First-principles data

At the SG4 level, scandium sesquiselenide (Sc2Se3) in Fddd, No. 70 ((001) biaxial strain, ε = -2%) (remark: doubtful: the gap is so narrow that the bands may be crossed or inverted) shows a theoretical smallest direct gap of 0.121 eV. When unstrained Sc2Se3 (Fddd) is measured, the band gap is 2.13 eV. At the PBEsol level, the Ni-Pt compound Ni4Pt3 in Imm2, No. 44 shows a volume of 12.6 Å³ per atom. According to RS-DDH, ScAl3N4 in P-43m has a theoretical smallest direct gap of 5.152 eV. According to PET-OMat-S (machine-learned potential), ordered CeCuAl0.5Ga2.5 in Amm2, No. 38 has a shear modulus (Hill average) of 41.46 GPa, a Young's modulus (Hill average) of 105.0 GPa, a Poisson's ratio (Hill average) of 0.267, a longitudinal speed of sound in a polycrystal of 4.341 km/s, a transverse speed of sound in a polycrystal of 2.448 km/s and an elastic Debye temperature of 304.9 K. According to OFR2, ordered Zr0.5Ti0.5SeTe in P-3m1, No. 164 has a density of states within about 0.4 eV of the Fermi level of 0.412 states/eV per atom. At the PBEsol+D3 level, lanthanum tin bromide (La2SnBr2) in R-3m, No. 166 (remark: doubtful: the gap is so narrow that the bands may be crossed or inverted) shows a theoretical band gap of 0.03 eV. According to r2SCAN+D3(BJ), C12H12N2S2 in P-1, No. 2 (at a pressure of 3 GPa) has a theoretical band gap of 2.32 eV. At the vdW-DF-C09 level, the Nb-Cu-Al compound NbCu2Al in Fm-3m, No. 225 shows a volume of 13.8 Å³ per atom. According to HSE06, magnesium zinc oxide (MgZn2O3) in P-3m1, No. 164 has a theoretical smallest direct gap of 3.350 eV. Experimentally, MgZn2O3 (alloy, P63mc) has a band gap of 3.99 eV (film, optical transmission). At the PET-OMat-S (machine-learned potential) level, iron gallium germanide (Fe6GaGe) in P-6m2, No. 187 (-3% equibiaxial strain in (0001), other strain components zero) shows an energy relative to the unstrained cell of 23.87 meV/atom and a mean in-plane stress, positive in tension of -9.581 GPa. According to r2SCAN, Cs2Se5 in C2/m has a shear modulus (Hill average) of 8.26 GPa, a Young's modulus (Hill average) of 21.10 GPa, a Poisson's ratio (Hill average) of 0.278, a longitudinal speed of sound in a polycrystal of 2.452 km/s and a transverse speed of sound in a polycrystal of 1.360 km/s. According to PBEsol, the La-Ag-Au-Sn compound La2AgAuSn4 in Amm2, No. 38 has a density of states within about 0.2 eV of the Fermi level of 0.438 states/eV per atom. At the LDA level, the Fe-Pt-Ni compound Fe3PtNi2 in P3m1, No. 156 shows a formation energy of 0.13 eV per atom. According to r2SCAN+D3(BJ), Hf2Se5S in Pm has a density of 7.099 g/cm³, a mean distance to the nearest neighbour of 2.482 Å, a lattice constant a of 5.350 Å, a lattice constant b of 3.698 Å, a lattice constant c of 9.343 Å and a β of the conventional cell of 97.32 °. At the Tersoff (force field) level, GeSi13 in Cm, No. 8 (at a pressure of 1.5 GPa) shows a volume of 19.9 Å³ per atom. At the rev-vdW-DF2 level, HfZrTi2S4Se4 in C2/m shows a density of states within about 0.4 eV of the Fermi level of 0.354 states/eV per atom. According to PBEsol+SOC, USSe in Pnma, No. 62 has a net magnetic moment of 0.52 μB per atom. As measured, it has a saturation moment per atom of 0.333 μB (PbCl2 type). At the r2SCAN level, YScTl2Se4 in P1 shows a volume of 27.7 Å³ per atom. At the LDA level, the Ta-Mo-Co-Cu compound TaMoCo5Cu in P4/mmm, No. 123 (remark: doubtful: it includes the strain energy of another functional's geometry) shows a formation energy of -0.14 eV per atom. At the PET-MAD-S 1.6 (machine-learned potential) level, SnGe4C7 in P3m1, No. 156 shows a volume of 11.6 Å³ per atom. At the r2SCAN level, indium gallium sulfide (InGaS3) in P61, No. 169 (at a pressure of 1.5 GPa) shows a volume of 22.9 Å³ per atom. According to r2SCAN, niobium molybdenum selenide (Nb2MoSe8) in C2/m, No. 12 has a formation energy of -0.31 eV per atom. According to PET-OMat-S (machine-learned potential), ordered Mg0.5Cd0.5Se in Amm2, No. 38 ((100) biaxial strain, ε = +1%) has a volume of 30.3 Å³ per atom. According to TPSS, VZrCN in R3m, No. 160 (ε_[0001] = +0.5%, uniaxial) has a density of states within about 0.2 eV of the Fermi level of 0.450 states/eV per atom, a mean Fermi velocity of 3.981 10⁵ m/s, an energy relative to the unstrained cell of 0.309 meV/atom and a uniaxial stress, positive in tension of 1.970 GPa. At the PBEsol level, nickel cobalt germanide (NiCo4Ge2) in R-3m, No. 166 ((0001) biaxial strain, ε = +0.75%) shows a volume of 11.9 Å³ per atom. At the EAM (force field) level, the Pt-Pd-Fe compound Pt2Pd2Fe5 in C2/m, No. 12 shows a bulk modulus of 175 GPa. At the r2SCAN level, ordered Ge0.5Si3.5C in Cm, No. 8 shows a mean distance from the Ge site to its 4 nearest neighbours of 2.171 Å. At the MACE-MPA-0 (machine-learned potential) level, cobalt nickel indium antimonide (CoNiInSb) in Pmma, No. 51 ((100) biaxial strain, ε = -1.5%) shows an energy relative to the unstrained cell of 3.569 meV/atom and a mean in-plane stress, positive in tension of -2.168 GPa. According to PBEsol, zirconium chromium aluminum carbide (ZrCr2AlC2) in P63/mmc, No. 194 (at the lattice parameters of TiCr2AlC2) has a density of states within about 0.4 eV of the Fermi level of 0.707 states/eV per atom, a shear modulus (Hill average) of 160.7 GPa, a Young's modulus (Hill average) of 404.6 GPa, an elastic constant C11 of 467.3 GPa, an elastic constant C12 of 175.9 GPa and an elastic constant C13 of 198.0 GPa. At the HSE06 level, the Rh-Ni-Pt-Al compound RhNiPt2Al4 in Imm2, No. 44 (ε_[010] = -2.4%, uniaxial) shows a theoretical band gap of 0.00 eV. At the mBJ level, C7H4F2Se in P21/m (at 1 GPa) shows a mean electron effective mass of 1.35 electron masses. According to HSE06, silver carbide (Ag3C) in P6322, No. 182 (at the lattice parameters of Pd3C) has a theoretical band gap of 0.00 eV.